1. Cs2AgScF6 in Fm-3m: r2SCAN+rVV10 net moment 0.0 μB per atom
2. NaLa2Zr2Ta3S10 in Amm2: DFT (r2SCAN) density 6.03 g/cm³, cohesive energy 5.81 eV/atom, states at Fermi level 0.017 per eV per atom
3. Nb6AsS7 in No. 174: DFT (r2SCAN) net moment 0.0 μB per atom
4. Al5O3N3 in No. 157: DFT (r2SCAN) energy of formation -2.4 eV per atom
5. Ta41Sb8Se8 in No. 5: DFT (r2SCAN) net moment 0.0 μB per atom
6. Cu2PoO4 in No. 88: r2SCAN+U volume 11 Å³ per atom
7. RbIO4 (rubidium periodate) in No. 88, no spin: r2SCAN+rVV10 volume 18 Å³ per atom [experimental value: RbIO4 (I41/a): volume = 19.04 Å³/atom (diffraction)]
8. WN2 (tungsten dinitride) in No. 187: DFT (r2SCAN) energy of formation -0.4 eV per atom
9. Ba23ZnSb8B8O24 in No. 156: HSEsol volume 24 Å³ per atom
10. CoFeMoTaSi2(120) in No. 31: DFT (r2SCAN) adsorption energy of whole N2 in r2SCAN -0.75 eV
11. zinc beryllium oxide Zn3BeO4 in No. 31: r2SCAN+rVV10 bulk modulus 169 GPa
12. B3ON2F in No. 14: hybrid DFT (HSE06) calculated band gap 6.4 eV